MgVPI (P4/mmm) / PBE / density 4.508 g/cm^3 / mean nearest-neighbour distance 2.756 Å / lattice constant a 3.947 Å / c lattice constant 5.512 Å / mean bond length between the I site and its 6 nearest neighbours 2.779 Å
ZnCo2Te4 (Fd-3m, cubic) / PBE / near-Fermi-level density of states (DOS, window half-width ≈ 0.4 eV) 0.506 states/eV per atom
zinc-blende InP (F-43m) / r2SCAN / K0 67 GPa [measured: bulk modulus 71.1 GPa (zincblende, ultrasonic)]
B1 zirconium mononitride / SevenNet-l3i5 (machine-learned potential) / arithmetic mean of the Voigt and Reuss shear moduli 120.9 GPa / Young's modulus (Voigt–Reuss–Hill average) 310.7 GPa / elastic stiffness constant C11 467.1 GPa / elastic stiffness constant C12 127.0 GPa / elastic stiffness constant C44 95.99 GPa [measured: shear modulus 160 GPa, Young's modulus 510 GPa (fcc), C11 471 GPa (rock salt), C12 88 GPa (295 K, neutron scattering), C44 138 GPa (rock salt)]
MnCoSb2As2 (Pm, monoclinic), pressure: 4 GPa / LDA / magnetic moment 0.11 μB/atom
SnSiGe8C2 (Cm, monoclinic), +0.8% (010) biaxial strain / PET-MAD-S 1.6 (machine-learned potential) / mean atomic volume 19.7 Å³ per atom
OsTeSe (Pmn21) / MACE-MPA-0 (machine-learned potential) / softest optical mode frequency at q = 0 (negative if unstable) 87.24 cm⁻¹
Sn2PbSi5 (Pm, monoclinic), +2.4% (001) biaxial strain / GFN1-xTB (tight binding) / mean atomic volume 27.3 Å³ per atom